Computed values

| Formula | Space group | Functional | Volume [Å³ per atom] | lab value |
|---|---|---|---|---|
| NaMnUSe4 | Imma | r2SCAN+rVV10 | 25.6 | - |
| Zr4PdPt3 | Pm | r²SCAN | 19.1 | - |
| LaAs (lanthanum arsenide) | Pm-3m | r2SCAN+rVV10 | 25.9 | LaAs (Fm-3m): volume 28.72 Å³/atom (diffraction) |
| Sr3In2Sn | Cmmm | r²SCAN | 33.3 | - |